{"compound": "AmOCl", "space_group": "P4/nmm", "system": "+2.25% uniaxial strain along [110], other dimensions held", "method": "PBEsol", "highest spin moment of any atom [μB]": 5.354, "energy difference ΔE with respect to the unstrained lattice [meV atom⁻¹]": 3.418, "σ_uniaxial (tensile > 0) [GPa]": 3.054}
{"compound": "C7H7Cl2CuN7", "space_group": "P-1", "system": "at 1.5 GPa", "method": "PBEsol+SOC", "highest spin moment of any atom [μB]": 0.506, "largest orbital moment magnitude on any atom [μB]": 0.068}
{"compound": "CrCl2", "space_group": "Cmc21", "measured": "CrCl2 (distorted rutile, Pnnm): ordered moment 3.86 μB (for Cr)", "method": "PBEsol+SOC", "remark": "not the ground state", "highest spin moment of any atom [μB]": 3.659, "largest orbital moment magnitude on any atom [μB]": 0.019}
{"compound": "SrMnWO6", "space_group": "P312", "method": "PBEsol", "highest spin moment of any atom [μB]": 2.704, "MAE (positive for easy axis) [meV atom⁻¹]": 0.013, "uniaxial magnetocrystalline anisotropy constant K_u (positive for easy axis) [MJ/m³]": 0.151, "m_L (most magnetic element) [μB]": -0.023}
{"compound": "LiLa2RuO6", "space_group": "C2/m", "measured": "LiLa2RuO6 (P21/c): ordered moment 2.2 μB (powder, for Ru, neutron diffraction)", "method": "optB88-vdW", "highest spin moment of any atom [μB]": 1.899}
{"compound": "HfVZr3S10", "space_group": "P3m1", "method": "rev-vdW-DF2", "highest spin moment of any atom [μB]": 1.175}
{"compound": "Sr4CrFeO6", "space_group": "C2/m", "method": "LDA", "highest spin moment of any atom [μB]": 3.298}
{"compound": "ordered MnTe0.375Se0.625", "space_group": "Cm", "system": "in the Zn8Te3Se5 lattice", "method": "HSE06", "highest spin moment of any atom [μB]": 4.582}
{"compound": "LiVC2O6", "space_group": "R-3", "method": "r²SCAN", "highest spin moment of any atom [μB]": 1.688}
{"compound": "InSnCrCl6", "space_group": "P3", "method": "DD-RSH-CAM", "highest spin moment of any atom [μB]": 2.930}
{"compound": "PbMnWO6", "space_group": "P312", "system": "spins up-up-down-down", "method": "r²SCAN", "highest spin moment of any atom [μB]": 2.813, "energy relative to the ferromagnetically initialized state [meV per Mn atom]": -0.942}
{"compound": "CoWF6", "space_group": "R-3", "method": "MGGAC", "highest spin moment of any atom [μB]": 2.775}
{"compound": "Na2FeSnS4", "space_group": "Fmm2", "method": "rSCAN", "highest spin moment of any atom [μB]": 3.357}
{"compound": "ScHfCoZn", "space_group": "P4mm", "system": "FM", "method": "PBEsol", "remark": "doubtful", "highest spin moment of any atom [μB]": 0.320}
{"compound": "BaCa2CuSi2O8", "space_group": "P-3m1", "method": "HSE06", "highest spin moment of any atom [μB]": 0.823}
{"compound": "Ta2WVTe8", "space_group": "P3m1", "system": "+0.8% biaxial strain in the (0001) plane", "method": "HSE06", "highest spin moment of any atom [μB]": 1.513}